AgGaSeTe [R3m]; DFT-LDA; mean density of states in a window of roughly ±0.2 eV centred on E_F 0.679 states/eV per atom; mean carrier speed at the Fermi energy 4.642 10⁵ m/s
Cd₃PbS₃Se [P3m1], using the Cd₃HgS₃Se cell parameters; DFT (PBE); directional harmonic mean hole mass ⟨1/m_h*⟩⁻¹ 1.075 mₑ
ordered Al₀.₅In₀.₅N [P2/m], P2/m ordering, 56% unlike pairs; DFT (PBEsol); calculated density 6.723 g/cm³; mean nearest-neighbour distance 2.130 angstrom; unit-cell parameter a 5.410 angstrom; lattice constant b 3.078 angstrom; c-axis length 7.556 angstrom; angle between the a and c axes of the conventional cell 90.12 degrees
cubic perovskite RbPbCl3 [Pm-3m]; r2SCAN meta-GGA; unit-cell parameter a 5.648 angstrom; calculated density 3.678 g/cm³; mean nearest-neighbour distance 3.058 angstrom; min. Cl–1NN distance 2.824 angstrom; maximum first-shell Cl–neighbour separation r_max 2.824 angstrom
Li2PbNAs [P4/mmm], -1% biaxial strain in the (001) plane; MACE-MPA-0 (machine-learned potential) (remark: without LO-TO splitting); maximum zone-center phonon frequency (no LO-TO splitting) 517 cm-1
TiMoN₂ [Pmm2]; DFT (PBEsol) (remark: doubtful); mean density of states in a window of roughly ±0.2 eV centred on E_F 0.080 states/eV per atom
ordered W₀.₅Mo₀.₅Se₂, isolated sheet; HSEsol; calculated minimum direct energy gap 2.051 eV
LiSr₂Ge₃ [Pnnm], uniaxial strain ε = -3% along [010]; DFT (PBEsol); mean density of states in a window of roughly ±0.4 eV centred on E_F 0.250 states/eV per atom; strain energy 5.780 meV/atom; uniaxial stress σ (positive in tension) -2.589 GPa
NiZrF₆ [Fm3̄m]; WC; V/N 15.8 Å³/atom
NaCuH₂Se₂ [C2]; DFT (PBEsol); calculated density 3.285 g/cm³; mean nearest-neighbour distance 1.861 angstrom; unit-cell parameter a 9.430 angstrom; lattice constant b 6.626 angstrom; c-axis length 4.542 angstrom; angle between the a and c axes of the conventional cell 118.6 degrees
MgCuP [Pnma], (100) in-plane biaxial strain of -1%; DFT (PBEsol); maximum first-shell P–neighbour separation r_max 2.728 angstrom; strain along the (100) plane normal 0.612 %
MoSSe [P3̄m1], (0001)-plane biaxial strain: -4.5%, cell clamped out of plane; HSE06@PBE; calculated VBM–CBM gap 1.04 eV [measured: MoSSe (P3m1): band gap 1.96 eV (film, 1 layer, 13 K, scanning tunnelling spectroscopy)]
AgCuIn₂ [P3m1]; DFT (PBEsol); calculated density 8.674 g/cm³; mean nearest-neighbour distance 2.728 angstrom; unit-cell parameter a 3.157 angstrom; c-axis length 8.897 angstrom; avg. NN distance at the In site (12 neighbors) 3.097 angstrom
L10 NiPt [P4/mmm]; SevenNet-0 (machine-learned potential); V/N 13.4 Å³/atom
ordered Hg₀.₂₅Mg₀.₇₅S₀.₅Se₀.₅ [P3m1], (112̄0) in-plane biaxial strain of -3%; DFT-LDA; V/N 24.3 Å³/atom
hafnium trisulphide (HfS₃) [P2₁/m], (001) in-plane biaxial strain of +3%; PBE0; calculated minimum direct energy gap 2.966 eV [measured: HfS3 (monoclinic ZrSe3-type, P21/m): smallest direct gap 2.3 eV (nanostructure, UV-vis-NIR absorption)]